| Formula | Symmetry | System | Functional | Remark | Result | expt. |
|---|---|---|---|---|---|---|
| VMo2NbSe8 | P2/m | - | r2SCAN+rVV10 | - | calculated band gap E<sub>g</sub> 0.00 eV | - |
| TaRhAuZn | No. 119 | - | PET-OMat-S (machine-learned potential) | without LO-TO splitting | highest phonon wavenumber at q = 0 (without LO–TO splitting) 176 cm^-1 | - |
| Na<sub>2</sub>InNiF<sub>8</sub> | No. 10 | on the lattice of Ag2InNiF8 | rev-vdW-DF2 | - | net spin moment 0.08 μB per atom | - |
| Nb2SbO7F | Cmmm | +3% biaxial strain in the (001) plane | RS-DDH | - | calculated direct band gap 3.290 eV | - |
| Fe<sub>2</sub>Sn | No. 194 | - | r²SCAN | - | D(E) averaged from about 0.2 eV below to about 0.2 eV above E<sub>F</sub> 0.693 states/eV per atom; spin polarization around the Fermi energy -68.75 %; max. atomic spin moment m<sub>s</sub> 2.731 Bohr magnetons | - |
| C<sub>10</sub>H<sub>7</sub>N<sub>3</sub> | No. 2 | -1.2% biaxial strain in the (010) plane | r2SCAN+D3(BJ) | doubtful | hole effective mass (harmonic mean over directions) 8.706 m0 | - |
| Co4AgRu5 | P4/mmm | on the lattice of Co4AgAl5 | HSE03 | - | calculated band gap E<sub>g</sub> 0.00 eV | - |
| SrNiPdGe | No. 187 | - | SevenNet-0 (machine-learned potential) | - | arithmetic mean of the Voigt and Reuss shear moduli 23.22 GPa; VRH Young's modulus 62.09 GPa; single-crystal elastic constant C11 128.7 GPa; single-crystal elastic constant C12 58.44 GPa; single-crystal elastic constant C13 37.23 GPa; single-crystal elastic constant C33 76.96 GPa | - |
| Ta<sub>3</sub>Co<sub>5</sub> | No. 65 | at 16 GPa | SG4 | - | cell volume per atom 12.1 Å³/atom | - |
| BaCd3O4 | Cmmm | - | PET-OMat-S (machine-learned potential) | - | cell volume per atom 18.9 Å³/atom | - |
| Y2Sb2Te3 | R-3m | - | rVV10 | - | cell volume per atom 33.8 Å³/atom | - |
| MnPd<sub>4</sub> | No. 2 | - | r²SCAN | - | formation energy per atom -0.31 eV per atom | - |
| MgHfPtZn | No. 131 | +3.6% biaxial strain in the (001) plane | PET-OMAD-S (machine-learned potential) | - | cell volume per atom 17.1 Å³/atom | - |
| Sn2Cd4Se3Te3 | Cm | - | r²SCAN | - | formation energy per atom -0.43 eV per atom | - |
| Lu<sub>3</sub>NbO<sub>7</sub> | No. 62 | - | LDA | - | calculated direct band gap 2.816 eV | Lu3NbO7 (alloy, Fm-3m): band gap 3.8 eV (absorption edge in optical transmission) |
| BAl<sub>6</sub>P<sub>6</sub>Sb | No. 160 | - | r²SCAN | - | cell volume per atom 20.4 Å³/atom | - |